First-principles data

| formula | space group | case | method | remark | result | measured |
|---|---|---|---|---|---|---|
| SiO2 | No. 74 | +1.6% (100) biaxial strain, out-of-plane dimension fixed | non-SCC DFTB (tight binding) | - | energy relative to the unstrained cell 7.185 meV/atom; mean in-plane stress, positive in tension 3.967 GPa | - |
| Pd2SrAs2 | No. 139 | - | r2SCAN | - | volume 19.9 Å³ per atom | - |
| ZnLi6O4 | No. 137 | (001) in-plane biaxial strain of +1.5% | PET-OMAD-S (machine-learned potential) | - | volume 9.1 Å³ per atom | - |
| Na2PbSnO4 | P-6m2 | at 10 GPa | PBE | - | volume 14.7 Å³ per atom | - |
| SnRu2SeS2 | No. 7 | - | PBE | - | energy of formation -0.35 eV per atom | - |
| PrCd3 | No. 166 | +2% (0001) biaxial strain, out-of-plane dimension fixed | PBE | - | mean distance to the nearest neighbour 3.187 Å; shortest distance from Cd to its first shell of neighbours 3.173 Å; longest distance from Cd to its first shell of neighbours 3.257 Å | - |
| ScBN2 | No. 25 | - | rev-vdW-DF2 | - | volume 10.2 Å³ per atom | - |
| Ni2ZrHfSi4 | No. 6 | (001) in-plane biaxial strain of +1.5% | PBEsol | - | computed band gap 0.00 eV | - |
| ZnCdSeTe | No. 160 | - | PBEsol | without LO-TO splitting | top optical phonon 207 cm⁻¹ | - |
| V4HfS5Se5 | No. 156 | - | PBE+D3(BJ) | - | density 5.590 g/cm³; mean distance to the nearest neighbour 2.443 Å; lattice constant a 3.345 Å; lattice constant c 28.73 Å; mean distance from the V site to its 6 nearest neighbours 2.419 Å | - |
| Al3As2Sb | No. 119 | - | r2SCAN | doubtful: it includes the strain energy of another functional's geometry | energy of formation -0.49 eV per atom | - |
| GaInPAs | No. 156 | (11-20) in-plane biaxial strain of +0.5% | PET-OMat-S+D3(BJ) (machine-learned potential) | - | energy relative to the unstrained cell 0.452 meV/atom; mean in-plane stress, positive in tension 0.619 GPa | - |
| NbCuKN2 | No. 115 | - | PBE | - | density of states within about 0.2 eV of the Fermi level 0.512 states/eV per atom | - |
| pyrochlore In2Ge2O7 | - | (001) in-plane biaxial strain of -2% | r2SCAN | - | computed band gap 2.22 eV | unstrained In2Ge2O7 (C2/m): band gap = 4.43 eV |
| dolomite-type MgB2SnO6 | - | - | PBEsol | - | density 4.499 g/cm³; mean distance to the nearest neighbour 1.524 Å; lattice constant a 4.729 Å; lattice constant c 14.90 Å; mean distance from the Sn site to its 6 nearest neighbours 2.077 Å | a = 4.707, c = 14.93 Å (diffraction) |
| omega-Ta | - | - | PBE | - | lowest optical phonon at the zone centre (negative if imaginary) -107.7 cm⁻¹ | - |
| Zn5SSe4 | No. 119 | - | PBEsol | - | computed band gap 1.34 eV | ZnS0.2Se0.8 (P63mc): band gap = 2.84 eV (nanostructure, UV-vis absorption edge) |
| Ti3Se5S | - | two-dimensional crystal, both in-plane lattice constants changed by +1% | PBE | - | density of states within about 0.2 eV of the Fermi level 0.222 states/eV per atom; energy relative to the unstrained cell 1.272 meV/atom; mean in-plane stress, positive in tension 0.808 N/m | - |
| TiSiO4 | No. 65 | (001) in-plane biaxial strain of +0.75% | rigid-ion Morse (force field) | - | energy relative to the unstrained cell 1.417 meV/atom; mean in-plane stress, positive in tension 3.166 GPa | - |
| Mg2ZnO3 | P-3m1 | -1.2% uniaxial strain along [0001] | r2SCAN | without LO-TO splitting | top optical phonon 639 cm⁻¹ | - |
| HfGeN2 | No. 123 | - | revPBE | doubtful: it includes the strain energy of another functional's geometry | energy of formation -0.34 eV per atom | - |
| ZnTi3 | No. 221 | - | PBEsol | - | energy of formation -0.13 eV per atom | - |
| CaSiO3 | Pm-3m | on the lattice of PbSiO3 | PBE | - | bulk modulus 126 GPa | unstrained CaSiO3 (perovskite, Pm-3m): bulk modulus = 232 GPa (X-ray diffraction compression) |
| SnSiC2 | No. 156 | - | PET-MAD-S 1.6 (machine-learned potential) | - | volume 13.2 Å³ per atom | - |
| AgCl | P63mc | - | PBE | - | computed band gap 1.20 eV | AgCl (Fm-3m): band gap = 3.25 eV |
| SnTiSe4 | No. 164 | - | vdW-DF-C09 | doubtful | density of states within about 0.2 eV of the Fermi level 0.158 states/eV per atom | - |
| wurtzite CdTe | No. 186 | (11-20) in-plane biaxial strain of -2% | bond-order (force field) | - | energy relative to the unstrained cell 5.337 meV/atom; mean in-plane stress, positive in tension -1.254 GPa | - |
| TiBaTe2H2 | No. 25 | (100) in-plane biaxial strain of +2.25% | PBE | - | energy relative to the unstrained cell 7.857 meV/atom; mean in-plane stress, positive in tension 2.697 GPa | - |
| PdTeSe | P3m1 | +2% biaxial strain in the (11-20) plane | rev-vdW-DF2 | - | volume 23.4 Å³ per atom | - |
| W3ZrSi4 | No. 25 | ε_[010] = +0.5%, uniaxial | PET-OMAD-S (machine-learned potential) | - | energy relative to the unstrained cell 0.355 meV/atom; uniaxial stress, positive in tension 0.784 GPa | - |
| alpha-HfNBr | - | P = 8 GPa | PBE+D3(BJ) | - | longest distance from Hf to its first shell of neighbours 2.111 Å; change in volume -13.03 % | - |
| MgCd2SeTe2 | No. 156 | - | PET-OMat-S+D3(BJ) (machine-learned potential) | - | elastic constant C44 10.54 GPa; Poisson's ratio (Hill average) 0.364; longitudinal speed of sound in a polycrystal 3.396 km/s; transverse speed of sound in a polycrystal 1.571 km/s; elastic Debye temperature 166.1 K | - |